MgCo3O4 (P2/m), -3.6% strain applied along the [010] axis
functional: DFT (PBEsol)
unit-cell edge length a: 3.076 angstrom
b-axis lattice constant: 2.760 angstrom
unit cell dimension c: 8.325 angstrom
mass density: 6.257 g/cm³
average nearest-neighbor distance: 2.050 angstrom
shortest bond length from Mg to its first coordination sphere: 2.066 angstrom

ordered Sn0.5Ge1.5SiN4 (Pm), biaxially strained by +1.6% in the (001) plane
functional: CHGNet 0.3.0 (machine-learned potential)
E_strained − E_unstrained: 4.192 meV per atom
mean biaxial stress (tension positive): 3.186 GPa

MnSe (Pmc2_1)
functional: DFT (LDA)
volume per atom: 21.5 Å³ per atom
experiment: MnSe (P63mc): volume 24.70 Å³/atom (diffraction)

NaMgAs (P4/nmm), biaxially strained by -2.25% in the (001) plane
functional: optB86b-vdW
volume per atom: 22.1 Å³ per atom
experiment: unstrained NaMgAs (P4/nmm): volume 23.18 Å³/atom (diffraction)

MgS (P6_3mc)
functional: PBEsol+D3
CBM effective mass: 0.25 m₀

NiCu (Cmmm), P = 3 GPa
functional: DFT (PBE)
unit-cell edge length a: 2.603 angstrom
b-axis lattice constant: 4.136 angstrom
unit cell dimension c: 4.152 angstrom
mass density: 9.082 g/cm³
average nearest-neighbor distance: 2.444 angstrom
shortest bond length from Ni to its first coordination sphere: 2.444 angstrom

ordered W0.5Mo0.5Si2 (P2), (001) plane strained biaxially by +2%, remaining dimensions unchanged
functional: DFT (LDA)
computed band-gap energy: 0.00 eV

β-Ga2O3 (C2/m)
functional: HSE06@PBE
computed band-gap energy: 4.01 eV
experiment: band gap 5.0 eV (β)